{"compound": "Ag2S(0 1 0) surface", "space_group": "Cmcm", "system": "thickness t = 3.5 Å", "method": "HSE06@PBE", "electron affinity χ [eV]": 3.3, "experimental value": "Ag2S (P21/c): electron affinity 3.66 eV"}
{"compound": "In6AsP2Sb3", "space_group": "P31m", "method": "MACE-MPA-0 (machine-learned potential)", "V/N [Å^3/atom]": 32}
{"compound": "ordered Hf0.5Zr0.5S2", "space_group": "C2/m", "system": "two-dimensional crystal, 2-layer stack", "method": "PBE+D3(BJ)", "mean NN distance [Å]": 2.545, "thickness t measured between outermost atomic centres [Å]": 8.685, "mean interlayer spacing ⟨d⟩ [Å]": 5.765}
{"compound": "ordered W0.5Mo0.5Se1.5Te0.5", "space_group": "P3m1", "system": "substitutional In impurity at the W site (In_W), 1 out of 4", "method": "PBE+rVV10L+U", "remark": "doubtful", "net μ_spin per cell [μB]": 0.373, "maximum site-projected spin moment [μB]": 0.056}
{"compound": "InAl3O6", "space_group": "R3", "system": "neutral In vacancy, 40-atom cell, from the pure elements", "method": "PET-OMat-S (machine-learned potential)", "E_form [eV]": 7.2}
{"compound": "ZnAl2O4 spinel", "space_group": "Fd-3m", "system": "neutral Al-on-Zn antisite (Al_Zn), 28-atom simulation cell, with respect to the elemental phases", "method": "DFT (LDA)", "remark": "doubtful: it includes the strain energy of another functional's geometry", "E_form [eV]": -0.4}
{"compound": "TiO2(B)", "space_group": "C2/m", "system": "(0 0 1) surface plane, thickness t = 6.3 Å", "method": "DFT (r2SCAN)", "ionization potential (IP) [eV]": 7.2, "experimental value": "TiO2 (P42/mnm): ionisation energy 7.36 eV (single crystal, (001) face, photoelectron spectroscopy)"}
{"compound": "CdCl2", "space_group": "R-3m", "method": "PBE+D3(BJ)", "enthalpy of formation [eV atom⁻¹]": -1.2, "experimental value": "formation enthalpy -391.5 kJ/mol, or -1.353 eV/atom (C19, 298.15 K)"}
{"compound": "ordered Si0.75Ge0.25O2", "space_group": "C2", "method": "hybrid DFT (HSE06)", "computed largest eigenvalue gap in the neighborhood of the Fermi level [eV]": 6.575, "computed energy gap between occupied and unoccupied states [eV]": 6.575}
{"compound": "ScSbGa2YN5", "space_group": "Imm2", "method": "DFT-PBEsol", "mean bond length at the Sb site for 4-fold coordination [Å]": 2.270}
{"compound": "ordered Mg0.5Zn0.5O(1 1 0) surface", "space_group": "P4/mmm", "system": "thickness t = 6.4 Å", "method": "PET-OMAD-S (machine-learned potential)", "surface energy γ [J/m²]": 0.8}
{"compound": "In2AsSb", "space_group": "P3m1", "system": "neutral In interstitial, 36-atom cell, from the pure elements", "method": "SevenNet-l3i5 (machine-learned potential)", "E_form [eV]": 1.2}
{"compound": "Li6AgZn", "space_group": "R-3m", "method": "PET-OMat-S (machine-learned potential)", "enthalpy of formation [eV atom⁻¹]": -0.1}
{"compound": "NaBiSSe", "space_group": "R3m", "system": "(11-20) surface, 6.2 Å film", "method": "revPBE", "computed Eg (direct) [eV]": 0.784}
{"compound": "NbSe2", "system": "neutral Nb-on-Se antisite (Nb_Se) in a sheet, 36-atom simulation cell", "method": "DFT-PBEsol", "remark": "doubtful", "E_vac − EF [eV]": 5.0}
{"compound": "TiPdSi(1 1 0) surface", "space_group": "F-43m", "system": "thickness t = 10.3 Å", "method": "DFT-PBE", "remark": "doubtful: it includes the strain energy of another functional's geometry", "surface energy γ [J/m²]": 2.0}